First-principles data

compound; space group; system; method; remark; result; measured
tetragonal La2CoO4; I4/mmm; -; PW91; -; net spin moment 0.29 μB/atom; -
orthorhombic ordered BaZr0.5Ti0.5O3; #38; +2% biaxial strain parallel to (001); PET-OMAD-S (machine-learned potential); -; mean atomic volume 14.2 Å³/atom; -
KZnWNbO6; F-43m; -; r²SCAN; -; formation enthalpy -2.18 eV atom⁻¹; -
A15 AuTi3; -; +0.8% biaxial strain parallel to (001); PET-MAD-S 1.6 (machine-learned potential); -; lowest optical-branch frequency at the BZ center (negative for an imaginary mode) 98.12 cm⁻¹; -
orthorhombic Zr2PbSnO6; #25; uniaxial strain ε = +1.5% along [010]; PBE; -; "directionally averaged hole effective mass (harmonic mean) 0.602 m_0; strain energy 1.385 meV per atom; uniaxial stress (tension positive) 2.078 GPa"; -
cubic PtSe; #225; lattice fixed to that of PdSe; PBE; -; "single-crystal elastic constant C44 12.97 GPa; ν_H 0.381"; -
orthorhombic ordered Al0.5In0.5P0.5Sb0.5; #25; -; MACE-MPA-0 (machine-learned potential); without LO-TO splitting; highest-frequency Γ mode without LO–TO splitting 360 cm⁻¹; -
rutile-type zirconia; -; -; HSE06@PBE; -; calculated min. direct gap 5.683 eV; ZrO2 (monoclinic, P21/c): smallest direct gap = 5.3 eV (electron energy loss spectroscopy)
trigonal MoNbS3Se; #156; pressurized to 6 GPa; PBE+D3(BJ); -; average DOS within approximately ±0.2 eV of the Fermi level 0.422 states/eV per atom; -
tetrataenite (FeNi); -; +1% [100] uniaxial strain, lateral dimensions fixed; PBE; -; calculated band-gap energy 0.00 eV; -
Li2HN; R3m; -; r2SCAN+rVV10; -; calculated min. direct gap 3.189 eV; -
rhombohedral TiAl2SrO6; #155; pressurized to 3 GPa; vdW-DF; -; electron band mass 1.42 m_0; -
cubic Mn3P4O6F6; #217; -; r²SCAN; -; calculated band gap on the k-point mesh, which may exceed the true gap (0 if below 0.1 eV) 1.12 eV; -
orthorhombic TaSbO5; #47; -; LDA; -; electron band mass 0.41 m_0; -
rock salt holmium phosphide; -; -; PBE; not the ground state; "average DOS within approximately ±0.2 eV of the Fermi level 8.264 states/eV per atom; mean Fermi speed 0.297 10⁵ m/s; spin polarisation of the electronic states near the Fermi level -97.56 %; highest spin magnetic moment among all atomic sites 3.787 Bohr magnetons"; ordered moment = 8.8 μB (NaCl type, for Ho, low temperature, neutron diffraction)
auricupride (Cu3Au); -; -0.8% biaxial strain parallel to (001); BLYP; doubtful; mean Fermi speed 8.910 10⁵ m/s; -